First-principles data

Q: What does r2SCAN meta-GGA give for a Zn atom (bonded to 4 O; 3.68 Å from the defect) at an O vacancy holding one H (charge -1; as H on metal; the missing O was bonded to 2 In and 2 Ga; nearest metals Ga at 2.1 Å, In at 2.4 Å, Ga at 2.4 Å, In at 2.8 Å and In at 3.2 Å) in a-InGaZnO4 model prepared by cooling at 270 K/ps (remark: not checked against measurements; a learned potential made the glass; it may ionize in a larger cell; metals trap two of the electrons, and in HSE06 such forms are almost never as stable as charge +1; includes a lasting rearrangement of the glass; without the cell's charged background, about 0.2 eV higher per unit of positive charge; with the core hole its sign may differ)?
A: The ΔE_B(Zn 1s, initial state) with respect to the pristine-film Zn average is -0.01 eV and the change in the atom's initial-state Zn 1s binding energy on introducing the defect is -0.15 eV.

Q: What does HSE06-D3(BJ)//r2SCAN+rVV10 give for the reaction O-H* + hexyne → O-(hexyne·H)* (hexyne = 3-hexyne) on amorphous Al2O3 surface bearing 7.2 OH groups per nm² (simulation cell cross-section 1.11 nm²) (remark: r2SCAN+rVV10 missed its lab check on barriers; a lower path may exist; includes a surface proton's move; one patch of a glass that a learned potential made; the slab has a lower form)?
A: The energy barrier with respect to the adsorbed state is 1.94 eV.

Task: estimate the RPBE + a Boltzmann size-effect model result for Li2PdGa intermetallic (F-43m) (monocrystalline, zero surface specularity, mean over crystallographic orientations) (remark: not checked against measurements; its bulk resistivity comes from a calculation that missed its lab check).
Answer: 295 K resistivity of a square nanowire, 5 nm × 5 nm cross-section 26.3 μΩ-cm, 295 K resistivity of a square nanowire, 10 nm × 10 nm cross-section 17.9 μΩ-cm, 295 K resistivity of a square nanowire, 20 nm × 20 nm cross-section 13.6 μΩ-cm and 295 K resistivity of a square nanowire, 50 nm × 50 nm cross-section 11.2 μΩ-cm

Q: What does r2SCAN with a full core hole give for an O atom (neighbours Ga at 1.83 Å (which has 4 O), Ga at 1.90 Å (4 O), Zn at 2.08 Å (4 O); 2.48 Å from the defect) at an O vacancy (charge +2; the missing O was bonded to 1 In, 2 Ga and 1 Zn; nearest metals Ga at 2.4 Å, Zn at 2.5 Å, In at 2.5 Å, Ga at 2.8 Å and Ga at 3.6 Å) in a-InGaZnO (In:Ga:Zn = 1:2:1) (1 eV line broadening, absolute energy scale set by the measured peak of ZnO) (remark: such values missed their lab check; a learned potential made the glass)?
A: The rising-edge energy at 0.25 Mb in the O K-edge absorption spectrum is 532.55 eV, the spectral centroid E_c of the oxygen K-edge absorption in the range 528 to 548 eV is 538.31 eV, the position of the 1st of 2 absorption peaks at the O K edge is 534.2 eV and the energy of the 2nd of 2 maxima in the oxygen K-edge X-ray absorption spectrum is 545.0 eV.

Q: What does DFT-LDA give for vacancy-compensated Hf-doped rocksalt Al0.75Sc0.25N (Hf on 12.5% and vacancies on 4.17% of all cation sites) (fully relaxed Al28Sc12Hf6N48 supercell, one special quasi-random structure) (remark: not checked against measurements)?
A: The a-axis lattice constant is 4.217 Å.

Task: estimate the RPBE//r2SCAN+rVV10 result for the reaction OH(surface) + 1/2 Cl2(g) → Cl(surface) + 1/2 O2(g) + 1/2 H2(g) on Si0.5Ge0.5(100), with OH on each dimer's Si and H on its Ge, on alternate sides of the row, after replacing 2.4 OH per nm² by Cl (1.23 nm^2 surface supercell) (remark: r2SCAN+rVV10 missed its lab check on metals; one random arrangement of the alloy).
Answer: mean reaction energy between zero coverage and this coverage 1.21 eV

Q: What does r2SCAN meta-GGA give for the Ru(0001)/TiN(111)/Ru(0001) junction with an 7-atomic-plane, N-terminated rock-salt TiN spacer between hcp Ru electrodes (bottom layer first, near-coincidence cell with 9, 7 and 9 surface unit cells, strain no more than 1.6%, twist angles between neighbouring crystals' close-packed directions θ_1 = 19°, θ_2 = 19°) (remark: an idealized interface)?
A: The Bader charge transfer per unit area, bottom Ru (positive when this Ru donates electrons) is 4.6 e/nm², the net Bader charge per unit area of the TiN is -9.2 e/nm² and the Bader charge per area on the upper Ru (positive = electron loss) is 4.6 e/nm².

Q: What does r2SCAN on r2SCAN+rVV10 geometries give for a surface O atom (bonded to Si, and to Ta of the adsorbate; 1.1 Å below the adsorbate-free surface's top heavy atom) beside reacted TaCl5 (inserted into a surface Si-O bond) on dried amorphous SiO2, with strained, exposed Si and 1.4 free OH per nm² (coverage 0.69 per nm²) (remark: one small patch, and a learned potential made the glass; the surface is metastable, as it has a lower form; other products may be lower)?
A: The ground-state q_Bader(O) is -1.38 e and the atoms-in-molecules (AIM) charge on O with the core vacancy present and its charge counted is -0.83 e.

Task: estimate the HSE06 hybrid DFT result for O vacancy close to the GaN(0001)/Al2O3 interface (2.9 Å inside the a-Al2O3 layer, measured from interface 2 with the N-face (000-1) of GaN, site bonded to 3 Al atoms) (remark: one site in one model).
Answer: spin-only total magnetic moment of the supercell, charge state +1 1 μB, shortest Al-Al distance across the vacancy in charge state +1 2.83 Å and largest Hirshfeld atomic magnetic moment, on Al, in charge state +1 0.33 μB

Task: estimate the scalar-relativistic LDA result for a single gas-phase pair of neutral C and As atoms (most stable electronic state found, E = 0 for the dissociated atoms) (remark: not checked against measurements).
Answer: interaction energy at a separation of 0.125 Å 9433.0 eV, interaction energy at a separation of 0.15 Å 6796.5 eV, interaction energy at a separation of 0.2 Å 3863.2 eV, interaction energy at a separation of 0.25 Å 2424.9 eV, interaction energy at a separation of 0.3 Å 1643.4 eV and interaction energy at a separation of 0.35 Å 1154.0 eV

Q: What does DFT-LDA give for an anti-aligned ZrS2-on-GaSe bilayer in the AbbA BaC registry (stacking listed bottom to top, anions in uppercase, layers strained to a common in-plane lattice constant) (remark: not checked against measurements)?
A: The interlayer distance between facing atomic planes is 3.020 Å, the electrostatic potential step Δφ across the slab (vacuum above minus below) is -94.1 mV, the interlayer C-mode frequency (rigid-layer approximation) is 12.5 1/cm and the LB mode frequency (rigid-layer approximation) is 33.0 1/cm.

Task: estimate the ωB97M-V//ωB97X-D3(BJ) result for the gas-phase reaction e + SiF4 → SiF3 + F⁺ + 2e (remark: not checked against measurements).
Answer: thermochemical onset at 0 K 24.45 eV

Q: What does HSE06//r2SCAN+rVV10 give for the removal of one surface atom as InCl3(g) on originally adsorbate-free bixbyite In2O3(111) following oxygen-to-chlorine exchange (1.7 O removed per nm², 2 Cl added per O removed) (1.78 nm^2 surface supercell) (remark: not checked against measurements; an upper bound)?
A: The lowest removal energy found among the sites, with any ligands supplied by the surface is 4.73 eV.

Task: estimate the r2SCAN meta-GGA result for φ-In2Ag (I4/mcm).
Answer: cell parameter a 6.9029 Å and c-axis lattice parameter 5.6418 Å
In the lab, it shows a = 6.881, c = 5.62 Å (diffraction).

Task: estimate the PW6B95-D3(BJ)//ωB97X-D3(BJ) result for the reactant complex of the gas-phase abstraction Ru(CH2CHCHCH2)(PhEt) + H → Ru(cyclo[C(CHCH3)CHCHCHCHCH])(CH2CHCHCH2) + H2 (doublet; PhEt: ethylbenzene) (remark: not checked against measurements).
Answer: ΔH(298 K) relative to separated reactants -78.9 kJ mol⁻¹

Task: estimate the PBEsol + defect scattering theory result for off-center O_Co in cobalt disilicide (Fm-3m) (remark: not checked against measurements).
Answer: residual resistivity per atomic percent in the dilute limit 21.9 μΩ cm per at.%

Q: What does transition-state theory on ωB97M-V//r2SCAN+rVV10 give for the reaction [C6H6N]* + Hf(MeCp)2Me(OMe) → Me* + [C6H6N]Hf(MeCp)2(OMe) (Hf(MeCp)2Me(OMe) = methoxo(methyl)bis(methylcyclopentadienyl)hafnium) at a full inhibitor layer of aniline (bound by aniline + OH* → C6H6N* + H2O; 4.2 per nm²) on amorphous HfO2 surface bearing 6.7 OH groups per nm² (lateral cell area 1.19 nm², under 10 Pa of gas) (remark: not checked against measurements; a higher saddle may lie on the way; from a constrained structure, not a true saddle; one patch of a glass that a learned potential made; with estimated vibrations)?
A: The Arrhenius activation energy E_a with the adsorbed state as initial state, T = 250 °C is 2.50 eV, the common logarithm of the forward reaction rate coefficient (per second, from the adsorbed state) at 250 °C is -13.2, the log10 of the back-reaction rate constant in s⁻¹ at 250 °C is -8.9 and the log10 of the reaction probability per surface collision at 250 °C is -24.0.

Task: estimate the r2SCAN+rVV10 result for bis(ethylbenzene)molybdenum adsorbed on a full inhibitor layer of butanal (bound by butanal → C4H8O*; 0.9 per nm²) on a-Si3N4 slab terminated by NH2 (4.3 nm⁻²) and NH (4.3 nm⁻²) (simulation cell cross-section 1.16 nm²) (remark: crowded by its periodic images; one patch of a glass that a learned potential made; the slab has a lower form).
Answer: shortest adsorbate–surface C–H distance (C of the adsorbate, H of the surface) 2.28 Å, vertical position of the precursor's Mo atom relative to the topmost non-hydrogen atom of the unperturbed layer, positive above -1.4 Å and Bader charge of the adsorbate 0.00 e

Q: What does scalar-relativistic r2SCAN give for an isolated pair of neutral B and As atoms (lowest electronic state found, spin-unrestricted)?
A: The total spin squared ⟨S²⟩ at an interatomic distance of 0.35 Å is 0.00, the total spin squared ⟨S²⟩ at an interatomic distance of 0.4 Å is 0.00, the total spin squared ⟨S²⟩ at an interatomic distance of 0.45 Å is 0.00, the total spin squared ⟨S²⟩ at an interatomic distance of 0.5 Å is 0.00, the total spin squared ⟨S²⟩ at an interatomic distance of 0.6 Å is 0.00 and the total spin squared ⟨S²⟩ at an interatomic distance of 0.7 Å is 0.00.

Q: What does optB88-vdW//rev-vdW-DF2 give for H2O* dissociation to OH* and H* on the Al/Ni-terminated NiAl(110) surface at a preadsorbed O coverage of 10.7 nm⁻² (cell cross-section 0.94 nm^2) (remark: the same calculation in rev-vdW-DF2 missed its lab check on clean surfaces' barriers; the surface itself rearranges; an adsorbed state may be short-lived; the barrier may be too high, as the path starts above the reactants' lowest state)?
A: The activation barrier for the back reaction starting from separately adsorbed products is 1.54 eV.

Task: estimate the LAK on r2SCAN geometries result for monoclinic β-Ga2O3 (C2/m) with 1.67% of the Ga atoms replaced by Sn (6.3×10²⁰ cm⁻³) (ordered array of neutral impurities, 6 nearest-neighbor O, pure host's r2SCAN lattice, local symmetry C_s, spin-orbit coupling neglected) (remark: the same calculation in HSE06 missed its lab check).
Answer: calculated shift in bandgap energy from the undoped to the doped crystal (host-like band edges) -0.038 eV

Task: estimate the r2SCAN meta-GGA result for the N–H complex (N_Si–H_i) in diamond cubic silicon (charge 0, C3v symmetry, atom: the defect's N, with 3 Si and 1 H as neighbours).
Answer: single-atom spring constant k_max along the stiffest direction with all other atoms clamped 19.3 eV/Å², intermediate principal value of the onsite force-constant tensor Φ_ii (all other atoms clamped) 18.7 eV/Å² and lowest eigenvalue of the single-atom Hessian (all other atoms frozen) 6.46 eV/Å²

Q: What does rev-vdW-DF2 give for IrO(MeCp) adsorbed on Ir(111) (remark: this method missed its lab check)?
A: The ΔE_form (ref. Ir(s), CH4(g), H2O(g), H2(g)) is 5.94 eV.

Task: estimate the B3LYP-D4/C-PCM with no outer waters result for Fe(C4H5O6)(H2O)4²⁺ (aq) (octahedral, sextet, ligand bound by 1 alcohol OH and 1 carboxyl O, protonated at alcohol O, carboxyl O and coordinated alcohol O; ligand, in any protonation state: L-tartrate).
Answer: Fe–O(carboxyl) bond length 1.922 Å, bond length from Fe to the ligand's alcohol OH 2.112 Å, shortest Fe–OH2 bond length 2.035 Å and d_max(Fe–OH2) 2.068 Å

Task: estimate the DFT (PBEsol) result for Pd on Sc's site in Al3Sc (Pm-3m) (remark: not checked against measurements).
Answer: defect formation energy relative to the lowest-energy Pd site at the Al-rich limit where a native defect becomes spontaneous 0.00 eV, defect formation energy relative to the lowest-energy Pd site at the Sc-rich limit where a native defect becomes spontaneous 3.25 eV and formation energy relative to the most stable Pd site, at the midpoint of the chemical potential range 1.56 eV

Task: estimate the transition-state theory on r2SCAN+rVV10 result for the reaction O-H* + MoCl5 → O-MoCl4* + HCl at a full inhibitor layer of (dimethylamino)trimethylsilane (bound by SiMe3(NMe2) + H* → SiC3H9* + C2H7N; 2.8 per nm²) on Cu2O(100) with 5.6 bridging OH/nm² (model of native copper oxide) (lateral cell area 1.43 nm², under 10 Pa of gas) (remark: not checked against measurements; an unconfirmed saddle; its electronic state is in doubt; the adsorbed precursor is ionized, so this holds only at about one per cell; with estimated vibrations).
Answer: log10 of the net turnover frequency in s⁻¹ at 250 °C, neglecting competing reactions -9.7, log10 of the net turnover frequency in s⁻¹ at 400 °C, neglecting competing reactions -7.6 and log10 of the net turnover frequency in s⁻¹ at 550 °C, neglecting competing reactions -6.1

Task: estimate the r2SCAN + Boltzmann transport with a constant mean free path result for SrNiSn3 (I4mm) (r2SCAN structure) (remark: this method missed its lab check; a component's sign depends on the scattering that is assumed; the bands' parts of the mean Hall coefficient nearly cancel, so unequal scattering could change even its sign).
Answer: low-field ordinary Hall constant at 295 K for a field applied along the a direction (positive if hole-like) 1.51 ×10⁻¹⁰ m³/C, ordinary weak-field Hall coefficient at 295 K with the field along the c axis (negative for electron-like carriers) -0.264 ×10⁻¹⁰ m³/C and directionally averaged low-field Hall coefficient R_0 at T = 295 K 0.917 ×10⁻¹⁰ m³/C

Task: estimate the transition-state theory on r2SCAN+rVV10 result for the reaction Si-O + HF → Si-F + H-O of one molecule with one Si-O bond in Si28B6P4O75 model of BPSG with three B and two P for every 14 Si (for one representative 1.61 Å Si–O bond, attacked Si coordinated by 4 O, leaving O by 2 Si, Si–O–Si angle 150°) (remark: not checked against measurements; the glass is a bond-switching model; may be several orders of magnitude too high; no tunnelling or back reaction).
Answer: log10 of the rate constant in s⁻¹ from the pre-reaction complex at 25 °C -11.4 and log₁₀ k_eff (effective rate per bond in s⁻¹, equilibrium with 1 bar gas, 25 °C) -11.6

Task: estimate the G0W0 from r2SCAN + r2SCAN relaxation energies result for a Pd dopant on a Zr site in t-zirconia (remark: less sure for a partly filled d or f shell; the host's gap may be too narrow; not converged with the cell's size; not checked against measurements).
Answer: transition level ε(2+/3+) measured from the VBM 0.43 eV, transition level ε(0/2+) measured from the VBM 1.53 eV, transition level ε(2-/0) measured from the VBM 2.66 eV, transition level ε(3-/2-) measured from the VBM 3.94 eV and transition level ε(4-/3-) measured from the VBM 4.34 eV

Task: estimate the r2SCAN-D4//ωB97X-D3(BJ) result for the gas-phase reaction e + InHF → InH + F⁺ + 2e (remark: not checked against measurements).
Answer: thermochemical onset at 0 K 21.34 eV

Q: What does LAK on r2SCAN geometries give for an O atom (neighbours Zn at 1.95 Å (which has 4 O), In at 2.14 Å (5 O), In at 2.14 Å (4 O); 2.79 Å from the defect) at an O vacancy holding one H (charge 0; as H on metal; the missing O was bonded to 3 In and 1 Zn; nearest metals Zn at 1.9 Å, In at 2.5 Å, Zn at 2.6 Å, In at 2.6 Å and In at 2.8 Å) in amorphous In-Ga-Zn oxide (In:Ga:Zn = 5:1:6) (remark: not checked against measurements; a learned potential made the glass; the structure isn't a minimum in HSE06; it may ionize in a larger cell; this form is never the stable one in HSE06)?
A: The oxygen-17 isotropic hyperfine coupling (HFC) is -54.3 MHz, the ¹⁷O hyperfine coupling A_xx (smallest-magnitude principal value) is -41.7 MHz, the principal ¹⁷O hyperfine coupling constant of intermediate magnitude is -42.2 MHz and the ¹⁷O hyperfine tensor eigenvalue of greatest magnitude is -79.0 MHz.

Task: estimate the LAK on r2SCAN geometries result for an In atom (neighbours O at 2.08, 2.11, 2.14, 2.15 and 2.23 Å; nearest metal Ga at 3.08 Å; 2.6 Å from the defect) at an O vacancy (charge +1; the missing O was bonded to 3 In and 1 Ga; nearest metals Ga at 1.9 Å, In at 2.3 Å, In at 2.6 Å, In at 2.6 Å and Ga at 3.2 Å) in a-InGaZnO (In:Ga:Zn = 1:4:1) (remark: not checked against measurements; a learned potential made the glass; the isotropic part lacks core polarization; this form is never the stable one in HSE06).
Answer: A_iso(¹¹⁵In) 154 MHz, A_min(¹¹⁵In) (hyperfine principal value of smallest magnitude) 151 MHz, principal hyperfine parameter A_ii of ¹¹⁵In (second largest in magnitude) 153 MHz and A_max(¹¹⁵In) (hyperfine principal value of largest magnitude) 157 MHz